First-principles data

Calculations on Pb$_{\mathrm{Al}}$ (site 3 of 3) in indium aluminum oxide InAl$_3$O$_6$ (R3, no. 146) (substituted fraction x = 1/12) with PBE+D3(BJ) yield a computed largest energy gap near the Fermi level of 1.703 eV and a computed ε(lowest unoccupied) − ε(highest occupied) of 0.000 eV.

With SCAN, we obtain for Bi$_{\mathrm{Sc}}^{×}$ (site 1 of 2) in scandium bismuth iron oxide Sc$_2$BiFeO$_6$ (R3, no. 146) (40-atom host supercell) a computed largest energy gap near the Fermi level of 1.433 eV and a computed ε(lowest unoccupied) − ε(highest occupied) of 1.433 eV.

Calculations on Sn$_{\mathrm{Al}}$ in YAlO$_3$ (yttrium orthoaluminate) (R32, no. 155) (substituted fraction x = 1/8) with DFT-PBEsol yield a computed largest energy gap near the Fermi level of 2.153 eV and a computed ε(lowest unoccupied) − ε(highest occupied) of 0.097 eV.

With HSE06@PBE, we obtain for V$_{\mathrm{Se}}^{×}$ (6-fold site) in a sheet of Y$_2$Se$_3$ (yttrium sesquiselenide) (35-atom host supercell) a computed largest energy gap near the Fermi level of 1.714 eV and a computed ε(lowest unoccupied) − ε(highest occupied) of 1.316 eV.

With HSEsol, we obtain for Y2O2Se (P-3m1) a computed largest energy gap near the Fermi level of 3.087 eV and a computed ε(lowest unoccupied) − ε(highest occupied) of 3.087 eV.

With DFT (LDA), we obtain for V$_{\mathrm{Bi}}^{×}$ in rhombohedral perovskite BiAlO$_3$ (40-atom host supercell) a computed largest energy gap near the Fermi level of 3.040 eV and a computed ε(lowest unoccupied) − ε(highest occupied) of 0.000 eV.

With HSE06@PBE, we obtain for GeO$_2$ (germanium oxide) (C2, no. 5) a computed largest energy gap near the Fermi level of 5.282 eV and a computed ε(lowest unoccupied) − ε(highest occupied) of 5.282 eV. As measured, GeO2 (rutile, P42/mnm) has a band gap of 4.68 eV (10 K, optical absorption).

With DFT (LDA), we obtain for Cu$_{\mathrm{i}}^{×}$ in tungsten molybdenum sulfide WMoS$_4$ (P$\bar{6}$m2, no. 187) (24-atom host supercell) a computed largest energy gap near the Fermi level of 0.445 eV and a computed ε(lowest unoccupied) − ε(highest occupied) of 0.000 eV. Experimentally, undoped WMoS4 (alloy, P63/mmc) has a band gap of 1.4 eV (photoluminescence at ambient conditions).

Calculations on Bi$_{\mathrm{Pb}}$ in lead hafnium titanium oxide Pb$_2$HfTiO$_6$ (I4mm, no. 107) (Bi doping level: 12.5%) with optB86b-vdW (remark: doubtful: the moment doesn't fit the electron count, so bands are partly filled on this k-mesh) yield a computed largest energy gap near the Fermi level of 2.228 eV and a computed ε(lowest unoccupied) − ε(highest occupied) of 0.000 eV.

With LAK, we obtain for Fe$_{\mathrm{S}}^{×}$ in marcasite iron disulphide (24-atom supercell at +2% (001) epitaxial strain) a computed largest energy gap near the Fermi level of 0.360 eV and a computed ε(lowest unoccupied) − ε(highest occupied) of 0.360 eV.

With DFT-PBEsol, we obtain for a neutral Pd-on-Li antisite in Li2PdH4 (I4/mmm) (28-atom cell) a computed largest energy gap near the Fermi level of 0.792 eV and a computed ε(lowest unoccupied) − ε(highest occupied) of 0.000 eV.

With HSEsol, we obtain for SiGe$_7$ (Cmm2, no. 35) (with -1% equibiaxial strain applied parallel to (110)) a computed largest energy gap near the Fermi level of 0.703 eV and a computed ε(lowest unoccupied) − ε(highest occupied) of 0.703 eV.